{"compound": "CdMgO4Zn2", "space_group": "Pm", "method": "DFT-PBEsol", "remark": "doubtful", "mean clamped-ion dielectric constant": 5.275, "orientationally averaged refractive index in the long-wavelength limit": 2.297}
{"compound": "thenardite (Na2SO4)", "space_group": "Fddd", "method": "DFT-PBEsol", "mean clamped-ion dielectric constant": 2.280, "orientationally averaged refractive index in the long-wavelength limit": 1.510, "experiment": "refractive index = 1.485 (at 589 nm)"}
{"compound": "Mg2ZnSi3N6", "space_group": "P31m", "method": "DFT-PBE", "remark": "doubtful", "mean clamped-ion dielectric constant": 5.078}
{"compound": "Al6As3PSb2", "space_group": "C2", "method": "DFT-PBEsol", "remark": "doubtful", "mean clamped-ion dielectric constant": 10.39, "orientationally averaged refractive index in the long-wavelength limit": 3.224}
{"compound": "CaI8Pb3", "space_group": "P-3m1", "method": "PBE+D3(BJ)", "mean clamped-ion dielectric constant": 5.554, "orientationally averaged refractive index in the long-wavelength limit": 2.357}
{"compound": "AsBr4ClMg4", "space_group": "P-6", "method": "DFT-PBEsol", "mean clamped-ion dielectric constant": 3.956, "orientationally averaged refractive index in the long-wavelength limit": 1.989}
{"compound": "NaI", "space_group": "Fm-3m", "method": "DFT-PBE", "mean clamped-ion dielectric constant": 3.325, "orientationally averaged refractive index in the long-wavelength limit": 1.823, "birefringence (ne − no)": 0.000, "experiment": "electronic permittivity = 2.91 (NaCl structure, square of refractive index), refractive index = 1.85 (298 K, Tl-activated)"}
{"compound": "wurtzite gallium mononitride", "space_group": "P6_3mc", "method": "DFT-PBE", "mean clamped-ion dielectric constant": 6.025, "orientationally averaged refractive index in the long-wavelength limit": 2.454, "experiment": "electronic permittivity = 5.4 (wurtzite), refractive index = 2.5 (wurtzite, 298 K, near band gap energy)"}
{"compound": "AlGa3N4", "space_group": "Pm-3m", "method": "DFT-PBEsol", "remark": "doubtful", "mean clamped-ion dielectric constant": 7.302}
{"compound": "Ba2O6SnTi", "space_group": "Fm-3m", "method": "DFT-PBE", "mean clamped-ion dielectric constant": 5.333, "orientationally averaged refractive index in the long-wavelength limit": 2.309, "birefringence (ne − no)": 0.000}
{"compound": "Ca4Te3Se", "space_group": "Pm-3m", "method": "DFT-PBEsol", "mean clamped-ion dielectric constant": 6.647, "orientationally averaged refractive index in the long-wavelength limit": 2.578, "birefringence (ne − no)": 0.000}
{"compound": "Al4HfN6Zn", "space_group": "Cm", "method": "DFT-PBEsol", "mean clamped-ion dielectric constant": 5.391}
{"compound": "MgSiO3", "space_group": "R32", "method": "DFT-PBE", "mean clamped-ion dielectric constant": 3.264, "orientationally averaged refractive index in the long-wavelength limit": 1.806, "birefringence (ne − no)": 0.011, "experiment": "MgSiO3 (Pbca): electronic permittivity = 2.66 (along c, 60 K, polarised infrared reflectance); MgSiO3 (enstatite): refractive index = 1.66 (at 589 nm, single listed value); MgSiO3 (enstatite, Pbca): size of the birefringence = 0.01 (at 589 nm)"}
{"compound": "LiNaNb2O6", "space_group": "C2/c", "method": "DFT-PBEsol", "mean clamped-ion dielectric constant": 3.961, "orientationally averaged refractive index in the long-wavelength limit": 1.990}
{"compound": "Fe2P-type barium dichloride", "method": "DFT-PBEsol", "mean clamped-ion dielectric constant": 3.408, "orientationally averaged refractive index in the long-wavelength limit": 1.846, "birefringence (ne − no)": -0.025, "experiment": "BaCl2 (monoclinic): refractive index = 1.7361 (single value)"}
{"compound": "LiMoNaO6Zr", "space_group": "R3", "method": "DFT-PBE", "mean clamped-ion dielectric constant": 5.483, "orientationally averaged refractive index in the long-wavelength limit": 2.342, "birefringence (ne − no)": -0.024}
{"compound": "MgO4Sr", "space_group": "P2_1/c", "method": "DFT-PBEsol", "mean clamped-ion dielectric constant": 3.390, "orientationally averaged refractive index in the long-wavelength limit": 1.841}
{"compound": "Be4SSe3", "space_group": "P-43m", "method": "PBE+D4", "mean clamped-ion dielectric constant": 5.837, "orientationally averaged refractive index in the long-wavelength limit": 2.416, "birefringence (ne − no)": 0.000}
{"compound": "Al2GaInO6", "space_group": "R3", "method": "DFT-PBE", "mean clamped-ion dielectric constant": 4.021, "orientationally averaged refractive index in the long-wavelength limit": 2.005, "birefringence (ne − no)": -0.045}
{"compound": "tetragonal lead(II) tungstate", "method": "DFT-PBEsol", "mean clamped-ion dielectric constant": 5.117, "orientationally averaged refractive index in the long-wavelength limit": 2.262, "birefringence (ne − no)": -0.074, "experiment": "electronic permittivity = 4.3 (single crystal, in the basal plane, 293 K, infrared reflectivity oscillator fit), refractive index = 2.3 (single crystal), size of the birefringence = 0.08 (stolzite, at 589 nm)"}
{"compound": "Mg2N4SiSn", "space_group": "Pc", "method": "DFT-r2SCAN", "mean clamped-ion dielectric constant": 4.734, "orientationally averaged refractive index in the long-wavelength limit": 2.176}
{"compound": "Ge2N4Sn", "space_group": "P2_1/m", "method": "DFT-PBEsol", "remark": "doubtful", "mean clamped-ion dielectric constant": 5.733, "orientationally averaged refractive index in the long-wavelength limit": 2.394}
{"compound": "c-boron monophosphide", "method": "DFT (LDA)", "remark": "doubtful", "mean clamped-ion dielectric constant": 9.192, "orientationally averaged refractive index in the long-wavelength limit": 3.032, "experiment": "electronic permittivity = 8.6 (zincblende), refractive index = 3.1 (zincblende, visible range)"}
{"compound": "Sr3HfTi2O9", "space_group": "P-3m1", "method": "DFT-PBE", "mean clamped-ion dielectric constant": 5.522, "orientationally averaged refractive index in the long-wavelength limit": 2.350, "birefringence (ne − no)": -0.006}
{"compound": "diindium pentatelluride (In2Te5)", "space_group": "I4/m", "method": "DFT-PBEsol", "remark": "doubtful", "mean clamped-ion dielectric constant": 16.25, "orientationally averaged refractive index in the long-wavelength limit": 4.031}
{"compound": "magnesium monoxide (MgO)", "space_group": "Fm-3m", "method": "DFT (LDA)", "mean clamped-ion dielectric constant": 3.225, "orientationally averaged refractive index in the long-wavelength limit": 1.796, "birefringence (ne − no)": 0.000, "experiment": "electronic permittivity = 2.944 (single crystal, 300 K), refractive index = 1.736 (fcc, at 589 nm)"}
{"compound": "O6Sr2TiZr", "space_group": "Fm-3m", "method": "DFT (LDA)", "mean clamped-ion dielectric constant": 5.304, "orientationally averaged refractive index in the long-wavelength limit": 2.303, "birefringence (ne − no)": 0.000}
{"compound": "alpha-aluminum trifluoride", "space_group": "R-3c", "method": "DFT-PBE", "mean clamped-ion dielectric constant": 1.938, "orientationally averaged refractive index in the long-wavelength limit": 1.392, "birefringence (ne − no)": 0.001, "experiment": "refractive index = 1.376"}
{"compound": "cubic hafnium dioxide", "method": "DFT-PBE", "mean clamped-ion dielectric constant": 5.257, "orientationally averaged refractive index in the long-wavelength limit": 2.293, "birefringence (ne − no)": 0.000, "experiment": "HfO2 (phase not stated): electronic permittivity = 4 (refractive index squared), refractive index = 1.95 (infrared)"}
{"compound": "MgGeNP", "space_group": "P3m1", "method": "AM05", "mean clamped-ion dielectric constant": 7.882, "orientationally averaged refractive index in the long-wavelength limit": 2.808}
{"compound": "Cl4K3Tl", "space_group": "Pm-3m", "method": "DFT-PBE", "mean clamped-ion dielectric constant": 2.783, "orientationally averaged refractive index in the long-wavelength limit": 1.668, "birefringence (ne − no)": 0.000}
{"compound": "CdMg3O4", "space_group": "Amm2", "method": "DFT-PBEsol", "mean clamped-ion dielectric constant": 3.501, "orientationally averaged refractive index in the long-wavelength limit": 1.871}